Computed values

magnesium titanate (P4mm, tetragonal) by r2SCAN+D3(BJ) => atomic volume 12 A^3/atom [measured: MgTiO3 (R-3): volume = 10.25 Å³/atom (diffraction)]
ScPt5As (P4/mmm) by HSE06 => atomic volume 16 A^3/atom
MgTl2CdF6 (P4/mmm, tetragonal), P = 6 GPa by r2SCAN => atomic volume 14 A^3/atom
C18H14O2Se2 (P-1) by rVV10 => atomic volume 11 A^3/atom
Pb4SnSe2Te3 (R-3m, rhombohedral) by PBEsol => atomic volume 31 A^3/atom
RhPd4Zn5 (P4/mmm, tetragonal), +3% uniaxial deformation along [001] by PBEsol => atomic volume 14 A^3/atom
mercuric iodide (R-3m, rhombohedral) by rVV10 => atomic volume 37 A^3/atom [measured: HgI2 (P42/nmc): volume = 39.67 Å³/atom (200 K, diffraction)]
MnAl6 (Cmcm, orthorhombic), -2.25% uniaxial deformation along [001] by PET-OMAD-S (machine-learned potential) => atomic volume 15 A^3/atom
Sr2Rh2Pd (Immm) by PET-OMat-S (machine-learned potential) => atomic volume 23 A^3/atom
NbMo3Co3 (P-6m2, hexagonal), -0.75% uniaxial deformation along [11-20] by r2SCAN => atomic volume 13 A^3/atom
SiH8 (I-4m2, tetragonal), P = 1 GPa by r2SCAN+D3(BJ) => atomic volume 9 A^3/atom
CdZn4Se4Te (R3m, rhombohedral) by r2SCAN => atomic volume 25 A^3/atom
ordered CdSe0.8Te0.2 (I4/mmm, tetragonal) by r2SCAN => atomic volume 24 A^3/atom
Cd3PCl3 (Pm, monoclinic) by PBEsol => atomic volume 30 A^3/atom [measured: Cd3PCl3 (P-3m1): volume = 25.71 Å³/atom (diffraction)]
SnO (P-62m) by SevenNet-l3i5 (machine-learned potential) => atomic volume 16 A^3/atom [measured: SnO (P4/nmm): volume = 17.48 Å³/atom (diffraction)]
orthorhombic tungsten phosphide by MACE-MPA-0 (machine-learned potential) => atomic volume 15 A^3/atom [measured: volume = 14.39 Å³/atom (diffraction)]